Simulation summary

Task: estimate the r2SCAN+SOC result for AgCu$_{2}$AuSn$_{2}$ (I4mm, tetragonal) (strained +5.4% in shear between [110] and [001]).
Answer: density of states within about 0.2 eV of the Fermi level 0.305 states/eV per atom

Q: What does DFT (PBEsol) give for ordered Ga$_{0.8}$Al$_{0.2}$P$_{0.8}$Sb$_{0.2}$ (Imm2, orthorhombic) (-2% isotropic strain within the (001) plane) (remark: without LO-TO splitting)?
A: The highest zone-center phonon is 448 cm⁻¹.

Task: estimate the PBEsol+DMFT result for FePt$_{2}$Sb (I4/mmm, tetragonal) (fixed FeRh$_{2}$Sb cell).
Answer: largest lasting moment of a d shell in the paramagnet 2.354 μB and largest instantaneous moment of a d shell 2.582 μB

Q: What does r2SCAN meta-GGA give for SnSi$_{11}$ (Pmm2, orthorhombic)?
A: The bulk modulus is 91 GPa.

Q: What does LDA+U give for fcc erbium dihydride?
A: The magnetic moment is 0.82 μB per atom.

Task: estimate the MS2 result for CaCd$_{2}$ZnSe$_{4}$ (R3m, rhombohedral).
Answer: calculated smallest direct gap 1.171 eV

Task: estimate the r2SCAN meta-GGA result for ordered Hf$_{0.5}$Ti$_{0.5}$Al$_{2}$ (F$\bar{4}$3m, cubic) (remark: doubtful).
Answer: Drude plasma energy (mean over directions) 1.614 eV

Q: What does HSE06 hybrid DFT give for HgCdSSe (P63mc) (on the lattice of HgZnSSe)?
A: The lowest optical phonon at the zone centre (negative if imaginary) is 11.22 cm⁻¹.

Q: What does DFT-LDA give for MgYZn2 (Fm-3m)?
A: The volume is 18.3 Å³ per atom.

Q: What does SevenNet-l3i5 (machine-learned potential) give for Cs$_{3}$O$_{4}$F (I4/mmm, tetragonal)?
A: The bulk modulus is 15 GPa.

Task: estimate the MACE-MPA-0+D3(BJ) (machine-learned potential) result for Mg$_{2}$AsPS$_{6}$ (R3, rhombohedral).
Answer: volume 21.0 Å³ per atom

Q: What does rev-vdW-DF2 give for TaNbW$_{2}$C$_{3}$ (R3m, rhombohedral) (remark: doubtful: it includes the strain energy of another functional's geometry)?
A: The formation energy is -0.25 eV per atom.

Task: estimate the HSE06 hybrid DFT result for Ni$_{3}$PdIn$_{8}$ (Pm$\bar{3}$m, cubic).
Answer: bulk modulus 89 GPa

Q: What does optB88-vdW give for Co2Pt3Cu (P4/mmm)?
A: The density of states within about 0.4 eV of the Fermi level is 1.031 states/eV per atom, the spin polarisation near the Fermi level is -45.27 % and the largest spin moment on one atom is 1.867 μB.

Task: estimate the r2SCAN+D3(BJ) result for beta-cristobalite SiO2 (I-42d) (+4.5% biaxial strain in the (110) plane).
Answer: energy relative to the unstrained cell 16.56 meV/atom and mean in-plane stress, positive in tension 3.941 GPa

Task: estimate the HISS result for Rb$_{2}$YScS$_{4}$ (P$\bar{3}$m1, trigonal).
Answer: calculated band gap 3.54 eV

Q: What does DFT (PBEsol) give for Zr$_{6}$NiIn$_{2}$ (P$\bar{6}$2m, hexagonal)?
A: The density of states within about 0.2 eV of the Fermi level is 1.277 states/eV per atom, the shear modulus (Hill average) is 45.08 GPa, the Young's modulus (Hill average) is 118.9 GPa, the elastic constant C11 is 174.2 GPa, the elastic constant C12 is 79.51 GPa and the elastic constant C13 is 79.20 GPa.

Task: estimate the r2SCAN meta-GGA result for ordered AlAs$_{0.25}$Sb$_{0.75}$ (I$\bar{4}$2m, tetragonal).
Answer: lattice constant a 6.053 Å, lattice constant c 12.09 Å, density 4.110 g/cm³ and mean distance to the nearest neighbour 2.557 Å

Q: What does HSE06 hybrid DFT give for NaAgHgGeSSe3 (P1)?
A: The formation energy is -0.49 eV per atom.

Task: estimate the DFT-LDA result for α-PbO2-type tin dioxide (Pbcn, orthorhombic).
Answer: volume 11.7 Å³ per atom
When SnO2 (P42/mnm) is measured, the volume is 11.92 Å³/atom (diffraction).

Q: What does HSEsol give for 3R delafossite YCuO$_{2}$ (strained +3% in shear between [11$\bar{2}$0] and [1$\bar{1}$00])?
A: The calculated band gap is 3.82 eV.
Experimentally, unstrained YCuO2 (phase not stated) has an optical gap of 3.5 eV.

Q: What does PET-OMat-S+D3(BJ) (machine-learned potential) give for barium metaniobate (Pbam, orthorhombic)?
A: The bulk modulus is 117 GPa.

Task: estimate the N12 result for Li2Pd3Zn (P4/mmm) (remark: without LO-TO splitting).
Answer: highest zone-center phonon 452 cm⁻¹

Q: What does r2SCAN+D3(BJ) give for Ti2ZrS4Se2 (P3m1) (+1% biaxial strain in the (0001) plane, other dimensions held) (remark: without LO-TO splitting)?
A: The highest zone-center phonon is 355 cm⁻¹.